Simulation summary

ScIn3O6 (R3), same cell size and shape as In3GaO6 / PBE+U (remark: doubtful) / harmonic average of the effective mass of holes over crystal directions 1.853 mₑ
Hf3TiCN3 (P4mm), biaxial ε∥ = +1%, (110) plane / DFT (r2SCAN) / lattice strain Δd/d0 of the (110) planes -0.427 %
Ga3AlAs2Bi2 (Pm), biaxial ε∥ = +2%, (001) plane / DFT-PBEsol / DOS near EF (about ±0.2 eV) 0.094 states/eV per atom
BaSrV2O6 (P-6m2) / DFT-PBE / DOS near EF (about ±0.2 eV) 0.481 states/eV per atom / spin polarization P close to the Fermi level 80.71 % / largest on-site spin moment 0.233 μB
CdSnO3 (Cm), +2% biaxial strain in the (100) plane / HSE06@PBE / calculated smallest direct gap 1.715 eV; vs experiment: unstrained CdSnO3 (Pnma): band gap 3.0 eV (powder)
ZnGaAlO4 (Imma), biaxial ε∥ = +1.5%, (100) plane / DFT-PBEsol / strain-induced change in total energy 5.088 meV atom⁻¹ / average in-plane normal stress (+ tensile, − compressive) 5.630 GPa
MgCdZn2Te4 (Cm), +0.75% biaxial strain in the (001) plane / DFT-PBEsol / volume per atom 30.8 A^3/atom
Ti3Mo5N8 (Pmm2), [001] axis strained uniaxially by +3% / DFT (r2SCAN) / length of lattice vector a 2.842 Å / unit-cell parameter b 11.11 Å / lattice constant c 5.092 Å / mass density 7.596 g/cm³ / nearest-neighbor distance averaged over all atoms 2.151 Å / shortest Ti–X distance (X in the first shell) 2.150 Å
La2MnSiO6 (P4/mmm) / WC / DOS near EF (about ±0.2 eV) 0.222 states/eV per atom / spin polarization P close to the Fermi level -67.22 % / largest on-site spin moment 3.034 μB
AuTe2I (Pmma), biaxial ε∥ = +1.5%, (010) plane / PBE+D3(BJ) / calculated bandgap 0.00 eV
Al2PAs (R3m) / DFT-PBEsol / calculated smallest direct gap 2.039 eV
LaAlO3 (Imma) / PET-OMAD-S+D3(BJ) (machine-learned potential) / volume per atom 10.7 A^3/atom; vs experiment: LaAlO3 (Pm-3m): volume 11.11 Å³/atom (diffraction)
ScNaF4 (R-3m), [0001] axis strained uniaxially by +2.4% / GLLB-SC (remark: doubtful) / effective mass of electrons 9.27 mₑ
L11 CoPt (R-3m), [0001] axis strained uniaxially by -1.5% / MEAM (force field) / strain-induced change in total energy 2.268 meV atom⁻¹ / σ (uniaxial, tension positive) -3.535 GPa
Mo3Ru3Al5 (Cm), biaxial ε∥ = +2.4%, (001) plane / DFT-PBE / DOS near EF (about ±0.4 eV) 0.753 states/eV per atom
GaIn2BN4 (Pm) / DFT-PBEsol / mass density 6.555 g/cm³ / nearest-neighbor distance averaged over all atoms 1.806 Å / length of lattice vector a 5.099 Å / unit-cell parameter b 3.195 Å / lattice constant c 5.694 Å / interaxial angle β in the conventional cell 90.74 deg